[PBE] Al4YScN6 in No. 8 (remark: doubtful: it includes the strain energy of another functional's geometry): E_form = -1.44 eV per atom
[vdW-DF-C09] TiO2 in P3121, +2% biaxial strain in the (0001) plane, other dimensions held: calculated min. direct gap = 3.302 eV; vs experiment: unstrained TiO2 (anatase, I41/amd): smallest direct gap 3.5 eV
[PBE] MnGe3S2Se2 in Imm2, +1.5% biaxial strain in the (001) plane: maximum first-shell bond length around manganese = 2.809 Å, εzz (z normal to the (001) plane) = -0.382 %
[rev-vdW-DF2] ordered Sn0.75Ge0.25O in No. 8: volume = 17.2 Å³ per atom
[PBE+D3(BJ)] MoTiTe4 in No. 11: cell length a = 6.351 Å, unit-cell parameter b = 3.531 Å, unit-cell parameter c = 13.45 Å, ρ = 7.270 g cm⁻³, mean nearest-neighbor separation = 2.728 Å, β angle of the conventional unit cell = 97.88 degrees
[PBE] Sn2Pd2TiZr in No. 115: lowest q = 0 optical phonon frequency ν_opt (minus sign if imaginary) = 95.27 cm-1
[PET-MAD-S 1.6 (machine-learned potential)] Pt2GeSi in Pm, at 6 GPa: volume = 15.2 Å³ per atom
[PBEsol] nickel subsulfide (Ni3S2) in No. 155, -1.6% uniaxial deformation along [11-20]: volume = 12.8 Å³ per atom; vs experiment: unstrained Ni3S2 (R32): volume 13.60 Å³/atom (diffraction)
[HSE06] silicon nitride (Si3N4) in No. 176, pressure: 20 GPa, input structure: P63/m: calculated band gap = 5.97 eV; vs experiment: Si3N4 (amorphous) at ambient pressure: band gap 4.8 eV (photoelectron spectroscopy)
[SevenNet-0+D3(BJ) (machine-learned potential)] InCuGeSe4 in No. 82, (001) biaxial strain, ε = -1%: E(ε) − E(0) = 0.484 meV atom⁻¹, avg. in-plane stress (+ = tension) = -0.301 GPa
[r2SCAN] GeSi2O6 in C2: average electron effective mass = 0.53 mₑ
[PBE0] TlScF4 in P4/mmm, +3% uniaxial strain along [001]: calculated band gap = 6.66 eV